With r2SCAN+U, we obtain for Al2RuO6 (P42/mnm) a formation energy of -2.2 eV/atom.

Calculations on Zr₂RuO₆ (Pmn2₁) with DFT-r2SCAN yield a largest atomic moment of 1.00 μB, a magnetisation of 0.00 T and a size of the spin polarisation at Fermi level of 0.00 %.

Calculations on Ti₃O₅ (trititanium pentoxide) (C2) with r2SCAN+U yield a volume of 11 Å³/atom. Experiment gives Ti3O5 (Cmcm) a volume of 10.77 Å³/atom (diffraction).

Calculations on VZnC (P3m1) with DFT-r2SCAN yield a density of 6.30 g/cm³, an energy above competing phases of 325 meV/atom, a cohesive energy of 4.67 eV/atom and a states at Fermi level of 0.27 per eV per atom.

With DFT-HSE06, we obtain for HgSiSF₆ (P-1) a calculated band gap of 1.9 eV.

With DFT-r2SCAN, we obtain for LiAl₃B₆O₁₂(OH)₄ (R3m) a density of 3.37 g/cm³, an energy above competing phases of 43 meV/atom and a cohesive energy of 5.91 eV/atom.

Calculations on the (101) facet of BaCl₂ (barium chloride) (P4₂/mnm) with r2SCAN+rVV10 (remark: perhaps lowered by a distortion) yield a surface energy of 0.3 J/m2.

Calculations on Co3(AsO4)2 (Cmce) with r2SCAN+U yield a volume of 11 Å³/atom.

With DFT-r2SCAN, we obtain for Li₂Sc₃P₃S (R3m) a density of 2.87 g/cm³, an energy above competing phases of 56 meV/atom and a states at Fermi level of 0.11 per eV per atom.

With DFT-HSE06, we obtain for YTiNbMo₂O₁₂ (Cm) a calculated band gap of 3.9 eV.

With DFT-r2SCAN, we obtain for the MnFeAl(001) surface (P4/mmm) a surface energy of 1.7 J/m2.

Calculations on CuFeF₆ (R32) with r2SCAN+U, by a search for non-collinear orders yield a net moment with spins free to turn of 0.00 μB per formula unit.

Calculations on Ru2Pd3Sb5 (Pnma) with r2SCAN+rVV10 yield a density of 9.74 g/cm³, an energy above competing phases of 36 meV/atom, a cohesive energy of 4.40 eV/atom and a states at Fermi level of 0.44 per eV per atom.

Calculations on MgNi₁₀Fe₁₄O₃₂ (C2/m) with DFT-r2SCAN yield a density of 5.52 g/cm³, an energy above competing phases of 34 meV/atom and a cohesive energy of 5.14 eV/atom.

With DFT-PBEsol, we obtain for CoNi₄PdB₂ (Pmn2₁) a shear modulus of 79 GPa and a Young's modulus of 215 GPa.

With DFT-r2SCAN, we obtain for Cd₂Zn₃Se₅ (I-4m2) a shear modulus of 22 GPa and a Young's modulus of 59 GPa.